ZnSeO3 (zinc selenite) (space group P21/c); r²SCAN; cell volume per atom 13.5 Å3/atom [measured: ZnSeO3 (Pbca): volume = 13.40 Å³/atom (diffraction)]
Ti3As (space group Pm-3n); GGA-PBEsol; formation energy per atom -0.56 eV atom⁻¹
Sc2Ir3Al (space group P-3m1); r²SCAN; theoretical density 12.40 g cm⁻³; ΔE vs. competing phases 20 meV per atom; density of states at the Fermi energy 0.02 per eV per atom
Ca3Cd3Te2O12 (space group Ia-3d), temperature: 300; Boltzmann equation in PET-MAD, on a structure that the potential relaxed and DFT didn't; mean relative phonon linewidth at room temperature (BTE, machine-learning potential) 72.6 %
Cs2PoO3 (space group P21/c); an optimally tuned hybrid (PBE-based); tuned short-range Hartree–Fock exchange fraction 22.9 %; Wannier function spread (tuning orbital) 2.57 Å²
CsLiMoO4 (space group F-43m); r²SCAN; net spin moment 0.00 μ_B/atom
MgNb2O6 (space group P-3); HSE06, on the structure from r2SCAN; optical dielectric constant ε∞ calculated with HSE06 4.20
AgPb2InS4 (space group C2/m); r²SCAN; high-frequency dielectric constant 11.22